Calculated properties

Crystal, Space group, System, lab value, Functional, Remark, ΔE_f [eV atom⁻¹]
TiMn₂ Laves phase, -, -, "formation enthalpy -87 kJ/mol (give or take 0.023, at 298 K, by drop calorimetry)", DFT (LDA), doubtful: it includes the strain energy of another functional's geometry, -0.33
TiPb₂NbO₆, Pmm2, -, -, DFT-r2SCAN, -, -2.42
TiCo6Pb3Si3, P3m1, -, -, AM05, doubtful: it includes the strain energy of another functional's geometry, -0.02
NaCdBO3, C2/c, -, -, PBEsol+D3(BJ), doubtful: it includes the strain energy of another functional's geometry, -1.85
TiNbRu₄Al₂, Pmm2, -, -, DFT-PBE, doubtful: it includes the strain energy of another functional's geometry, -0.39
CdPbSSe, R3m, -, -, SevenNet-0 (machine-learned potential), -, -0.52
Mg₃SSe₂, P3m1, -, -, DFT (LDA), doubtful: it includes the strain energy of another functional's geometry, -1.32
YSc6AlN8, Pmm2, -, -, MACE-MPA-0 (machine-learned potential), -, -1.76
Na4AsF, R-3m, -, -, DFT-PBEsol, -, -1.00
HfSnPt2S8, C2/m, -, -, DFT-PBEsol, doubtful: it includes the strain energy of another functional's geometry, -0.70
CoNi₃Si₄, R3, -, -, DFT-PBE, -, -0.45
La₂MnFeO₆, Fm3̄m, -, -, DFT-PBE, doubtful, -2.44
lanthanum aluminate, I4/mcm, -, La2Al2O6 (R-3c): formation enthalpy -3588 kJ/mol (298 K), SevenNet-0 (machine-learned potential), -, -3.34
Ga₄NPAs₂, Amm2, "Imm2-type order, 50% pairs of dissimilar atoms", -, PET-OMat-S (machine-learned potential), -, -0.21
GeSb₂S₂Te₂, Cm, -, -, LAK, doubtful: it includes the strain energy of another functional's geometry, -0.05
Cu₃SbP₂Cl₂, Fmm2, -, -, PBE+D3, -, -0.11
lithium metasilicate, Cmc2₁, -, formation enthalpy -1648.1 kJ/mol (298 K), DFT-PBE, -, -2.54
Te₃MoO₁₂, Im3̄m, -, -, DFT (LDA), -, -1.37
WCrO₆, P42₁2, -, -, DFT-PBE, doubtful: it includes the strain energy of another functional's geometry, -1.77
Ge₅C₃, P4̄3m, -, -, DFT-r2SCAN, doubtful: it includes the strain energy of another functional's geometry, 0.57
Hf₅ZrC₂N₄, P3̄m1, -, -, DFT-PBEsol, -, -1.66
RuS2, P-3m1, -, "RuS2 (Pa-3): formation enthalpy -49.2 kcal/mol, or -0.711 eV/atom (298 K)", PBE+D3(BJ), -, -0.32
CuZr2, I4/mmm, -, "formation enthalpy -32.85 kJ/mol, or -0.1135 eV/atom (high-temperature calorimetry)", PET-OMAD-S (machine-learned potential), -, -0.14
Sc2GaAlO6, R3, -, -, DFT-PBEsol, -, -3.06
InAlHf₂O₆, P4/mmm, -, -, WC, doubtful: it includes the strain energy of another functional's geometry, -2.23
Li₂TaNbO₆, R3̄, -, -, DFT-r2SCAN, doubtful: it includes the strain energy of another functional's geometry, -2.90
Nb₂MoRu₃Si₃, Amm2, -, -, BLYP, -, -0.38
FeNi₂P₂O₈, P2₁/c, -, -, PBE+U, -, -2.18
Ho3NiAl10, Pmmm, -, -, DFT-PBE, -, -0.39
CaZn3O4, R3m, -, -, revTPSS, doubtful: it includes the strain energy of another functional's geometry, -1.63
NiFe, P4mm, starting from the P4mm structure, -, MS2, doubtful: it includes the strain energy of another functional's geometry, -0.01
Ag₁₀Cu₂Sn₃Sb, Pm, -, -, LAK, doubtful: it includes the strain energy of another functional's geometry, 0.15